Calculated properties

We ran GGA-PBE on the (110) surface of Ti4CN3 [P4/mmm] (6.4 Å film) and found that its vacuum work function is 3.1 eV.

We ran MACE-MPA-0 (machine-learned potential) on a neutral V(Te) center in a sheet of HfSeTe (under +2% of biaxial strain in its plane, 36-atom cell, from the pure elements) and found that its E_f is 1.8 eV.

We ran MS2 on a Ga(Si) center (next to 4 Si) in ordered Si0.5Ge0.5 [R3m, No. 160] (1 in 16) (remark: doubtful: it includes the strain energy of another functional's geometry) and found that its substitution energy E_sub is 0.9 eV.

When ScCoTe [P-43m, No. 215] is calculated with GGA-PBEsol (remark: doubtful: the average over energy may be far from the value at the Fermi level itself, and can even change the other way), the D(E) averaged from about 0.4 eV below to about 0.4 eV above E_F is 0.607 states/eV per atom.

We ran HSE on a neutral K(Cs) center in CsKO [F-43m, No. 216] (48-atom cell) and found that its calculated largest E_g near the Fermi energy is 3.185 eV and its calculated electronic gap between occupied and empty levels is 3.185 eV.

When LiPd4AgAl2 [R-3m] is calculated with GGA-PBE (remark: doubtful), the D(E) averaged from about 0.4 eV below to about 0.4 eV above E_F is 0.373 states/eV per atom.

When a neutral C(i) center in TaGe2 (tantalum digermanide) [P3212, No. 153] (27-atom cell) is calculated with TPSS, the D(E) averaged from about 0.4 eV below to about 0.4 eV above E_F is 0.318 states/eV per atom.

When InGa3PBi3 [R3m, No. 160] is calculated with PET-OMAD-S (machine-learned potential), the C44 is 16.37 GPa, the highest Γ-point phonon frequency of the simulation cell is 286.4 cm-1, the polycrystalline Poisson's ratio ν (Hill average) is 0.326, the longitudinal sound velocity v_l (polycrystalline) is 3.162 km s⁻¹, the v_t (polycrystal) is 1.608 km s⁻¹ and the Debye temperature from elastic constants is 173.1 K.

When a (110) film of CdSe (about 8 Å thick, with S for the outermost Se) is calculated with GGA-PBE, the ionization potential is 5.3 eV.

When a (010)-oriented surface of FeAsS (iron arsenic sulfide) [P21/c, No. 14] (14.0 Å film) is calculated with SevenNet-l3i5 (machine-learned potential), the surface energy γ is 1.0 J m-2.

We ran PET-OMat-S (machine-learned potential) on a (100)-oriented surface of CaN2 (calcium diazenide) [I4/mmm, No. 139] (3.5 Å film) and found that its surface energy γ is 0.6 J m-2.

When K substituting for Na in NaTh3 [Pm-3m] (1 in 8) is calculated with GGA-PBEsol (remark: doubtful), the substitution energy E_sub is 1.2 eV.

When a W(Mo) center in LiMoC2 [R-3m, No. 166] (1 in 7) is calculated with r²SCAN, the D(E) averaged from about 0.4 eV below to about 0.4 eV above E_F is 0.344 states/eV per atom.

In experiments on Cu2SnS3 (Cc), the ionisation energy is 5.18 eV (powder, photoemission yield spectroscopy). When a (010)-oriented surface of mohite (dicopper tin trisulfide) (5.7 Å film) is calculated with SCAN, the ionization potential is 5.1 eV.

When CoV2Se4 (010) [C2/m, No. 12] (5.0 Å film) is calculated with SevenNet-l3i5 (machine-learned potential), the surface energy γ is 0.5 J m-2.

When Ga3Al2AsSb4 (100) [Imm2, No. 44] (6.4 Å film) is calculated with LDA (remark: doubtful: it includes the strain energy of another functional's geometry), the surface energy γ is 0.7 J m-2.

When a neutral V(Al) center (4-fold site) in BaAl4 [I4/mmm, No. 139] (under +1.5% of biaxial strain in the (001) plane, 25-atom cell) is calculated with LDA (remark: doubtful), the mean radial shift ⟨Δr⟩ of the defect's first neighbours (negative if inward) is -0.044 Å.

We ran MACE-MPA-0 (machine-learned potential) on an As(Sn) center in SnGe4Si [P1, No. 1] (1 in 6) and found that its substitution energy E_sub is 0.0 eV.

We ran r²SCAN+rVV10 on MnOF [Pnma, No. 62] and found that its D(E) averaged from about 0.4 eV below to about 0.4 eV above E_F is 0.147 states/eV per atom, its spin polarisation near the Fermi level is 100 % and its maximum site-projected spin moment is 3.798 Bohr magnetons.

We ran GGA-PBEsol on anti-rutile dititanium nitride (001) (7.5 Å film) and found that its surface energy γ is 3.0 J m-2.

We ran GGA-PBEsol on a neutral Ta vacancy (site 2 of 2) in Ta3TiC4 [P4/mmm] (32-atom cell, from the pure elements) and found that its E_f is 5.0 eV.

We ran GGA-PBEsol on PtCoAl (100) [I4mm, No. 107] (6.9 Å film) and found that its D(E) averaged from about 0.2 eV below to about 0.2 eV above E_F is 0.834 states/eV per atom, its spin polarisation near the Fermi level is -44.26 % and its maximum site-projected spin moment is 1.899 Bohr magnetons.

When CSi2 (11-20) [P3m1, No. 156] (8.0 Å film) is calculated with LDA, the D(E) averaged from about 0.2 eV below to about 0.2 eV above E_F is 0.199 states/eV per atom.

We ran GGA-PBEsol on Sc2CO [P-6m2] and found that its volume per atom is 14 A^3/atom.